{"formula": "LuYO2(O2)", "sg": "Cm, No. 8", "case": "temperature: 300", "xc": "Boltzmann equation in PET-MAD, on a structure that the potential relaxed and DFT didn't", "wave-like tunneling fraction of κ_L at 300 K from the Boltzmann transport equation with a machine learning potential [%]": 1.29, "4-phonon scattering normalised by total scattering for heat-transporting modes at 300 K (phonon Boltzmann equation, MLFF) [%]": 3.2, "phonon mean-free-path at a normalised accumulated thermal conductivity of 0.5 at 300 K (Peierls–Boltzmann equation, ML interatomic potential) [nm]": 38.0, "a-axis lattice thermal conductivity at 300 K (BTE, machine-learned potential) [W/(m·K)]": 14.33, "b-axis lattice thermal conductivity at 300 K (machine-learned interatomic potential, phonon BTE) [W/(m·K)]": 13.73, "κ_L,c(300 K) from MLIP + phonon BTE [W/(m·K)]": 9.92}
{"formula": "Mg2PN3", "sg": "Cmc21, No. 36", "case": "temperature: 300", "xc": "Boltzmann equation in PET-MAD, on a structure that the potential relaxed and DFT didn't", "wave-like tunneling fraction of κ_L at 300 K from the Boltzmann transport equation with a machine learning potential [%]": 1.70, "4-phonon scattering normalised by total scattering for heat-transporting modes at 300 K (phonon Boltzmann equation, MLFF) [%]": 5.1, "phonon mean-free-path at a normalised accumulated thermal conductivity of 0.5 at 300 K (Peierls–Boltzmann equation, ML interatomic potential) [nm]": 83.0, "a-axis lattice thermal conductivity at 300 K (BTE, machine-learned potential) [W/(m·K)]": 18.61, "b-axis lattice thermal conductivity at 300 K (machine-learned interatomic potential, phonon BTE) [W/(m·K)]": 24.20, "κ_L,c(300 K) from MLIP + phonon BTE [W/(m·K)]": 30.01}
{"formula": "Ca2BiVO6", "sg": "Cmc21", "case": "temperature: 300", "xc": "Boltzmann equation in PET-MAD, on a structure that the potential relaxed and DFT didn't", "wave-like tunneling fraction of κ_L at 300 K from the Boltzmann transport equation with a machine learning potential [%]": 23.41, "4-phonon scattering normalised by total scattering for heat-transporting modes at 300 K (phonon Boltzmann equation, MLFF) [%]": 8.6, "phonon mean-free-path at a normalised accumulated thermal conductivity of 0.5 at 300 K (Peierls–Boltzmann equation, ML interatomic potential) [nm]": 11.0, "a-axis lattice thermal conductivity at 300 K (BTE, machine-learned potential) [W/(m·K)]": 1.39, "b-axis lattice thermal conductivity at 300 K (machine-learned interatomic potential, phonon BTE) [W/(m·K)]": 1.00, "κ_L,c(300 K) from MLIP + phonon BTE [W/(m·K)]": 2.58}
{"formula": "SrMgAsO4F", "sg": "C2/c, No. 15", "case": "temperature: 300", "xc": "Boltzmann equation in PET-MAD, on a structure that the potential relaxed and DFT didn't", "wave-like tunneling fraction of κ_L at 300 K from the Boltzmann transport equation with a machine learning potential [%]": 13.81, "4-phonon scattering normalised by total scattering for heat-transporting modes at 300 K (phonon Boltzmann equation, MLFF) [%]": 10.4, "phonon mean-free-path at a normalised accumulated thermal conductivity of 0.5 at 300 K (Peierls–Boltzmann equation, ML interatomic potential) [nm]": 8.4, "a-axis lattice thermal conductivity at 300 K (BTE, machine-learned potential) [W/(m·K)]": 3.19, "b-axis lattice thermal conductivity at 300 K (machine-learned interatomic potential, phonon BTE) [W/(m·K)]": 2.60, "κ_L,c(300 K) from MLIP + phonon BTE [W/(m·K)]": 2.83}
{"formula": "HgGa4Sb4Te", "sg": "R3m, No. 160", "case": "temperature: 300", "xc": "Boltzmann equation in PET-MAD, on a structure that the potential relaxed and DFT didn't", "wave-like tunneling fraction of κ_L at 300 K from the Boltzmann transport equation with a machine learning potential [%]": 2.00, "4-phonon scattering normalised by total scattering for heat-transporting modes at 300 K (phonon Boltzmann equation, MLFF) [%]": 18.0, "phonon mean-free-path at a normalised accumulated thermal conductivity of 0.5 at 300 K (Peierls–Boltzmann equation, ML interatomic potential) [nm]": 43.6, "a-axis lattice thermal conductivity at 300 K (BTE, machine-learned potential) [W/(m·K)]": 5.58, "b-axis lattice thermal conductivity at 300 K (machine-learned interatomic potential, phonon BTE) [W/(m·K)]": 5.58, "κ_L,c(300 K) from MLIP + phonon BTE [W/(m·K)]": 2.32}
{"formula": "CaMg2Al2N4", "sg": "Cm", "case": "temperature: 300, grain: 20", "xc": "Boltzmann equation in PET-MAD, on a structure that the potential relaxed and DFT didn't", "wave-like tunneling fraction of κ_L at 300 K from the Boltzmann transport equation with a machine learning potential [%]": 2.41, "4-phonon scattering normalised by total scattering for heat-transporting modes at 300 K (phonon Boltzmann equation, MLFF) [%]": 9.9, "phonon mean-free-path at a normalised accumulated thermal conductivity of 0.5 at 300 K (Peierls–Boltzmann equation, ML interatomic potential) [nm]": 24.0, "a-axis lattice thermal conductivity at 300 K (BTE, machine-learned potential) [W/(m·K)]": 8.38, "b-axis lattice thermal conductivity at 300 K (machine-learned interatomic potential, phonon BTE) [W/(m·K)]": 16.50, "κ_L,c(300 K) from MLIP + phonon BTE [W/(m·K)]": 8.72}
{"formula": "RbLa2CuS4", "sg": "Cmcm, No. 63", "case": "temperature: 300", "xc": "Boltzmann equation in PET-OMat, on a structure that the potential relaxed and DFT didn't", "wave-like tunneling fraction of κ_L at 300 K from the Boltzmann transport equation with a machine learning potential [%]": 11.30, "4-phonon scattering normalised by total scattering for heat-transporting modes at 300 K (phonon Boltzmann equation, MLFF) [%]": 14.3, "phonon mean-free-path at a normalised accumulated thermal conductivity of 0.5 at 300 K (Peierls–Boltzmann equation, ML interatomic potential) [nm]": 24.7, "a-axis lattice thermal conductivity at 300 K (BTE, machine-learned potential) [W/(m·K)]": 2.04, "b-axis lattice thermal conductivity at 300 K (machine-learned interatomic potential, phonon BTE) [W/(m·K)]": 1.21, "κ_L,c(300 K) from MLIP + phonon BTE [W/(m·K)]": 1.26}
{"formula": "chalcopyrite ZnGeP2", "sg": "I-42d, No. 122", "case": "temperature: 300", "xc": "Boltzmann equation in PET-MAD, on a structure that the potential relaxed and DFT didn't", "wave-like tunneling fraction of κ_L at 300 K from the Boltzmann transport equation with a machine learning potential [%]": 0.67, "4-phonon scattering normalised by total scattering for heat-transporting modes at 300 K (phonon Boltzmann equation, MLFF) [%]": 9.2, "phonon mean-free-path at a normalised accumulated thermal conductivity of 0.5 at 300 K (Peierls–Boltzmann equation, ML interatomic potential) [nm]": 403.2, "a-axis lattice thermal conductivity at 300 K (BTE, machine-learned potential) [W/(m·K)]": 40.16, "b-axis lattice thermal conductivity at 300 K (machine-learned interatomic potential, phonon BTE) [W/(m·K)]": 40.16, "κ_L,c(300 K) from MLIP + phonon BTE [W/(m·K)]": 39.60, "measured": "thermal conductivity 35 W/(m K) (in the basal plane, 300 K), thermal conductivity 36 W/(m K) (chalcopyrite, single crystal, along c)"}